- tetragonal Pt<sub>5</sub>B [I4/mmm, #139]: PBE volume 14.7 Å³/atom
- orthorhombic Mg<sub>3</sub>Ti<sub>2</sub>O<sub>7</sub> [Cmc2<sub>1</sub>, #36]: MACE-MPA-0 (machine-learned potential) volume 10.5 Å³/atom
- monoclinic CoPtNi<sub>2</sub>Si<sub>4</sub> [P2<sub>1</sub>/m, #11], (001)-plane biaxial strain: +1.6%: PBE volume 13.1 Å³/atom
- trigonal Ga<sub>5</sub>AlN<sub>6</sub> [P31m, #157]: PBEsol volume 11.2 Å³/atom
- Sc1 Se2 Te2 V1 [P-6m2], (0001) biaxial strain, ε = +1%: PBE+D3(BJ) volume 23.4 Å³/atom
- orthorhombic ordered Cd<sub>0.25</sub>Zn<sub>0.75</sub>O [Amm2, #38], (001)-plane biaxial strain: +1%: PET-OMAD-S (machine-learned potential) volume 12.8 Å³/atom
- hexagonal Mg<sub>2</sub>Ni, (10-10)-plane biaxial strain: -0.75%: MACE-MPA-0 (machine-learned potential) volume 17.2 Å³/atom; vs measured: unstrained Mg2Ni (P6222): volume = 17.25 Å³/atom (diffraction)
- tetragonal ScMn<sub>4</sub>Al<sub>8</sub> [I4/mmm, #139]: revPBE volume 14.4 Å³/atom; vs measured: volume = 14.99 Å³/atom (diffraction)
- ZrMoO4F2 [Pmmm]: RPBE volume 16.5 Å³/atom
- tetragonal CuSnO<sub>2</sub> [P4mm, #99], (001)-plane biaxial strain: -1.2%: r2SCAN+D3(BJ) volume 15.8 Å³/atom
- trigonal ordered In<sub>0.25</sub>Ga<sub>0.5</sub>Sc<sub>0.25</sub>N [P3m1, #156], -0.5% axial strain in the [0001] direction: PBEsol volume 13.1 Å³/atom
- trigonal ordered W<sub>0.5</sub>Mo<sub>0.5</sub>S<sub>1.75</sub>Se<sub>0.25</sub> [P3m1, #156], at p = 1.5 GPa: rev-vdW-DF2 volume 17.7 Å³/atom
- trigonal BiAuNiSn [P3m1, #156]: r2SCAN volume 21.1 Å³/atom
- tetragonal V<sub>3</sub>Fe<sub>3</sub>Co<sub>2</sub> [P-4m2, #115]: PBEsol volume 11.4 Å³/atom
- beta-tritin tetranitride, (11-20)-plane biaxial strain: +2%: PET-OMat-S+D3(BJ) (machine-learned potential) volume 16.7 Å³/atom
- trigonal Mg<sub>2</sub>ZnO<sub>3</sub> [P-3m1, #164], (0001)-plane biaxial strain: -0.75%: rigid-ion Morse (force field) volume 9.3 Å³/atom